* CaZr2Pb2 (P4/nmm, no. 129): GGA-PBEsol D(E) averaged from about 0.2 eV below to about 0.2 eV above E_F 1.267 states/eV per atom
* NaCl (P63/mmc, no. 194): r²SCAN calculated band-gap energy 5.41 eV; vs experiment: NaCl (Fm-3m): band gap = 8.75 eV (at an uncertain temperature)
* LiFePO4 (R-3, no. 148), (0001) biaxial strain, ε = +1.5%: PET-OMat-S (machine-learned potential) (remark: not the ground state) average volume per atom 12.2 A^3/atom; vs experiment: unstrained LiFePO4 (Pnma): volume = 10.41 Å³/atom (diffraction)
* Ag2CdV2O7 (P-421m, no. 113): r²SCAN highest spin magnetic moment among all atomic sites 0.000 μB
* Fe2In (Cmmm): PET-OMat-S (machine-learned potential) (remark: not the ground state) average volume per atom 14.9 A^3/atom
* ZrAsBr, two-dimensional (2D) nanosheet: GGA-PBEsol (remark: doubtful) IP 6.07 eV
* CoPd5I2, two-dimensional (2D) nanosheet: GGA-PBE D(E) averaged from about 0.2 eV below to about 0.2 eV above E_F 1.098 states/eV per atom, spin polarization near E_F -57.94 %, highest spin magnetic moment among all atomic sites 2.279 μB
* NbMoO5 (Amm2, no. 38), under 8 GPa: GGA-PBE D(E) averaged from about 0.2 eV below to about 0.2 eV above E_F 0.259 states/eV per atom, spin polarization near E_F 14.11 %, highest spin magnetic moment among all atomic sites 0.295 μB
* gamma′-Pt3Al, in the Pt3Ni lattice: GGA-PBE lowest Γ-point phonon frequency excluding acoustic modes (imaginary reported as negative) 103.7 cm-1
* wurtzite InAs: GGA-PBE average volume per atom 29.9 A^3/atom; vs experiment: InAs (F-43m): volume = 27.79 Å³/atom (diffraction)
* SbGaP2 (P3m1, no. 156): PW91 average volume per atom 27.0 A^3/atom
* In3GaTeSe3 (P3m1, no. 156), under 1 GPa: PBE+D3(BJ) (remark: without LO-TO splitting) highest Γ-point phonon frequency 254 cm-1